DFT results

DFT (r2SCAN) gives the (11-20) facet of Bi1 Ca1 I6 K1 [P312, no. 149] (3.9 Å film) a surface energy γ of 0.2 J/m². vdW-DF3-opt2 gives a sheet of Hf2TiSe2Te4 [C2/m] (2 layers) a cleavage energy of 0.3 J/m². rSCAN gives V-phase Sc2AlSi2 (remark: doubtful: it includes the strain energy of another functional's geometry) an E_form of -0.8 eV per atom. PET-OMat-S (machine-learned potential) gives Au_Fe (site 1 of 4) in Cr1 Fe8 Nb3 [Cm, no. 8] (1 in 24) a substitution energy E_sub of 0.6 eV. DFT (PBEsol) gives a (100)-oriented slab of Au2 In1 Sn1 (about 8 Å thick ({11-20} on the underlying hexagonal axes), with Bi for the outermost In) a work function Φ of 4.4 eV. DFT (r2SCAN) predicts that the (100) surface of Sr2MgBi2 [Cmc21] (7.3 Å film) has a surface energy γ of 0.8 J/m². AM05 gives the (11-20) facet of ruthenium (Ru) [R-3m, no. 166] (5.4 Å film) a work function Φ of 4.2 eV. As measured, Ru (hcp, P63/mmc) has a work function of 4.71 eV (298 K). DFT (r2SCAN) gives Mo_Ta⁰ in Mo3 Ta2 [I4/mmm, no. 139] (25-atom cell) (remark: doubtful: the result may have an error that comes from the set-up or the analysis) a mean outward displacement of first-shell atoms from the defect site of -0.010 angstrom. PET-MAD-S 1.6 (machine-learned potential) predicts that Au2 Ga1 La2 [P4/mbm, no. 127] has an E_form of -0.8 eV per atom. DFT (PBEsol) predicts that the (11-20) surface of MgCdHg2Te4 [R3m] (11.5 Å film) has a surface energy γ of 0.2 J/m². DFT (r2SCAN) gives the (001) facet of In1 Pd8 Sn2 [Immm, no. 71] (18.2 Å film) a surface energy γ of 1.4 J/m². DFT (r2SCAN) predicts that Rb_Fr⁰ in F6 Fr1 Mn1 Rb1 [F-43m, no. 216] (36-atom cell, from the pure elements) has a ΔEf of -0.2 eV. r2SCAN+rVV10 gives Mn_Ru in ruthenium(III) iodide (RuI3) [P63/mcm, no. 193] (1 in 6) a largest atomic spin magnetic moment of 4.242 Bohr magnetons. r2SCAN+rVV10 predicts that a neutral Se vacancy (next to 1 Al, 2 Cr and 1 Zn) in Zn2Cr3AlSe8 [R-3m] (28-atom cell, from the pure elements) (remark: doubtful: it includes the strain energy of another functional's geometry) has a ΔEf of 3.4 eV. HSE12 predicts that CsRb3Mg4P4 [I4mm] has a computed band gap of 2.5 eV. rev-vdW-DF2 predicts that the (100) facet of Pb2 Pt1 [I4/mcm, no. 140] (7.0 Å film) has a work function Φ of 3.7 eV. hybrid DFT (HSE06) predicts that Hf1 O1 Zn1 Zr2 [Cmc21, no. 36] has an E_form of -1.2 eV per atom. r2SCAN+rVV10 predicts that La3 Mn2 O14 Sb3 [R-3m, no. 166] has a largest atomic spin magnetic moment of 4.393 Bohr magnetons. SevenNet-l3i5 (machine-learned potential) gives Mg2 Pd4 Sc3 [P-3m1, no. 164] a wavenumber of the lowest-lying optical phonon at the Brillouin zone centre (negative if imaginary) of 28.20 cm^-1. PET-MAD-S 1.6+D3(BJ) (machine-learned potential) gives Cd2 S1 Te3 Zn2 [Cm, no. 8] a transverse acoustic velocity vT in polycrystalline form of 1.785 km/s and a Debye temperature from elastic wave velocities of 194.7 K. HISS+SOC predicts that a two-dimensional (2D) nanosheet of Bi2 Sb2 Se3 Te3 [P2/m, no. 10] (2 layers) has a computed band gap of 0.3 eV. hybrid DFT (HSE06) predicts that the (001) facet of Cd1 Fr1 I3 [C2/m, no. 12] (18.2 Å film) has an average nearest-neighbor distance of 3.027 angstrom, a film thickness (nucleus to nucleus) of 15.51 angstrom and a shortest interatomic distance of 2.741 angstrom. DFT (r2SCAN) predicts that Cr_Zn in chalcopyrite-type zinc germanium phosphide (1 in 8) has a M_tot per cell of 4.003 Bohr magnetons and a largest atomic spin magnetic moment of 3.525 Bohr magnetons. HISS+SOC gives the (010) facet of Ag1 Cs2 Nb1 S4 [Fddd, no. 70] (17.6 Å film) a computed band gap of 3.0 eV. SOGGA gives O4 Sb1 Tl1 [Cmmm, no. 65] (remark: without LO-TO splitting) a highest-frequency Γ mode without LO–TO splitting of 701 cm^-1. DFT (r2SCAN) gives Ta substituting for W in CuWO4 [P21/c] (1 in 4) (remark: not the ground state) a M_tot per cell of 4.989 Bohr magnetons and a largest atomic spin magnetic moment of 0.936 Bohr magnetons. r2SCAN+rVV10 predicts that silver chromium thiophosphate (AgCrP2S6) [P2/c, no. 13] (remark: not the ground state) has a lattice parameter a of 6.778 angstrom, a cell parameter along the b axis of 10.57 angstrom and a unit cell dimension c of 5.919 angstrom. In the lab, it shows a = 6.747, b = 10.633, c = 5.886 Å (single crystal, 300 K, single-crystal X-ray diffraction, on the paper's own axes). revTPSS predicts that Hf2 Ir9 Nb1 [P-3m1, no. 164] has a N(E) within ~0.4 eV of EF of 0.575 states/eV per atom. PET-MAD-S 1.6 (machine-learned potential) predicts that a neutral Pt vacancy (next to 4 Au and 8 Pt) in WPt6Au [P4/mmm] (32-atom cell, from the pure elements) has a ΔEf of 1.3 eV. HSE06+D3 predicts that Bi2 Sb4 Se9 [P-1, no. 2] has a theoretical density of 6.412 g/cc, an average nearest-neighbor distance of 2.804 angstrom, a lattice parameter a of 7.024 angstrom, a cell parameter along the b axis of 7.026 angstrom, a unit cell dimension c of 10.07 angstrom and a mean Bi–neighbor distance (6 nearest neighbors) of 2.942 angstrom. DFT (r2SCAN) predicts that Ag2 Al1 Ga1 Se4 [I-4, no. 82] has a lattice parameter a of 6.006 angstrom and a unit cell dimension c of 10.97 angstrom. HSE03 predicts that O_Se in 2H-tantalum diselenide (1 in 16) (remark: doubtful: the cells may differ in a second way, such as a distortion that only some of them made, so their differences needn't come from the stated change) has a N(E) within ~0.4 eV of EF of 0.511 states/eV per atom.